Simulation summary

Crystal & Symmetry & Theory & Remark & Volume per atom [Å^3/atom] & observed \\
\hline
ε-indium(II) selenide & P-6m2 & CHGNet 0.3.0+D3(BJ) (machine-learned potential) & - & 29.1 & - \\
orthorhombic AlK2LiP2 & Ibam & LDA & - & 21.5 & - \\
Sc3Ru3Ge2Si & P-62m & PBEsol & - & 15.4 & - \\
cubic Al3N4Sc & P-43m & PET-OMat-S (machine-learned potential) & - & 11.6 & - \\
HfZr2Pt3Al3 & Amm2 & PBEsol & - & 17.3 & - \\
orthorhombic FeMo2NiTi12 & Cmmm & PET-OMat-S (machine-learned potential) & - & 15.9 & - \\
monoclinic GeO8SrV2 & C2/m & PET-OMAD-S (machine-learned potential) & - & 13.8 & - \\
hexagonal GeSn2Zr6 & P-62m & SevenNet-0 (machine-learned potential) & - & 22.5 & - \\
orthorhombic AlBiGa2N4 & Ama2 & MACE-MPA-0 (machine-learned potential) & - & 13.3 & - \\
InAl4AsSbP3 & Cm & r²SCAN & - & 23.5 & - \\
tetragonal Ag7Cu & P4/mmm & PBEsol & - & 16.0 & - \\
monoclinic La4N2O3 & C2/m & HSE06 & - & 19.2 & - \\
Ba2Cu2SO3 & Fmmm & SevenNet-0 (machine-learned potential) & - & 17.8 & - \\
monoclinic Fe5Ga & C2/m & PBEsol & - & 11.3 & - \\
rhombohedral Al9CoNi5 & R3 & MEAM (force field) & - & 14.0 & - \\
orthorhombic As3CsRb & Fmmm & HSE06 & - & 38.9 & - \\
tetragonal elemental rubidium & I4/mmm & MACE-MPA-0 (machine-learned potential) & doubtful & 88.4 & Rb (Im-3m): volume 87.10 Å³/atom (5 K, diffraction) \\
monoclinic AsS5Sc6 & C2/m & r²SCAN & - & 18.2 & - \\
orthorhombic copper indium disulfide & Pnma & PET-OMAD-S (machine-learned potential) & - & 19.1 & CuInS2 (I-42d): volume 21.22 Å³/atom (diffraction) \\
W2Ru2Cu3Ni & Fmmm & r2SCAN+rVV10 & - & 12.9 & - \\
orthorhombic AlAu12InPd2 & Cmmm & PET-OMAD-S (machine-learned potential) & - & 16.6 & - \\
Au2Ag3 & R-3m & r2SCAN+SOC & - & 17.3 & - \\
TaCuZn2 & P4/mmm & r²SCAN & - & 14.2 & - \\
orthorhombic LaLuN4O2Ta2 & Fmm2 & HSE06 & - & 12.5 & - \\